Calculated properties

crystal  symmetry  method  result  expt.
Zr₃MoN₄  No. 187  SevenNet-0 (machine-learned potential)  elastic constant C44 76.75 GPa; Poisson's ratio (Hill average) 0.353; longitudinal speed of sound in a polycrystal 6.747 km/s; transverse speed of sound in a polycrystal 3.220 km/s; elastic Debye temperature 475.5 K  -
PdPtGe  No. 119  PET-OMat-S (machine-learned potential)  elastic constant C44 44.88 GPa; Poisson's ratio (Hill average) 0.385; longitudinal speed of sound in a polycrystal 4.121 km/s; transverse speed of sound in a polycrystal 1.785 km/s; elastic Debye temperature 233.4 K  -
CaIrSi3  I4mm  PET-OMAD-S (machine-learned potential)  elastic constant C44 45.83 GPa; Poisson's ratio (Hill average) 0.351; longitudinal speed of sound in a polycrystal 5.047 km/s; transverse speed of sound in a polycrystal 2.415 km/s; elastic Debye temperature 313.9 K  Debye temperature 314 K (noncentrosymmetric tetragonal, CeIrSi3 structure type, single crystal, calorimetric, specific heat)
iridium  -  PBEsol  elastic constant C44 285.6 GPa; Poisson's ratio (Hill average) 0.243; longitudinal speed of sound in a polycrystal 5.619 km/s; transverse speed of sound in a polycrystal 3.275 km/s; elastic Debye temperature 448.0 K  C44 256 GPa (fcc, 298 K), Poisson's ratio 0.26, longitudinal speed of sound 5380 m/s (fcc, 293 K), transverse speed of sound 3042 m/s (polycrystal, 293 K), Debye temperature 420 K (low-temperature value)
TiWMoNi  F-43m  LDA  elastic constant C44 100.5 GPa; Poisson's ratio (Hill average) 0.363; longitudinal speed of sound in a polycrystal 5.501 km/s; transverse speed of sound in a polycrystal 2.552 km/s; elastic Debye temperature 355.5 K  -
rock salt tantalum carbide  -  PBE  elastic constant C44 178.7 GPa; Poisson's ratio (Hill average) 0.226; longitudinal speed of sound in a polycrystal 6.582 km/s; transverse speed of sound in a polycrystal 3.916 km/s; elastic Debye temperature 576.4 K  C44 153 GPa (B1, single crystal, ultrasonics), Poisson's ratio 0.24 (experiment of Brown et al. 1966), Debye temperature 573 K (from elastic constants, per gram-atom of alloy)
InGa₂Sb₃  No. 119  PBE  elastic constant C44 31.10 GPa; Poisson's ratio (Hill average) 0.258; Vickers hardness (empirical estimate) 3.731 GPa; longitudinal speed of sound in a polycrystal 3.755 km/s; transverse speed of sound in a polycrystal 2.145 km/s; elastic Debye temperature 223.7 K  -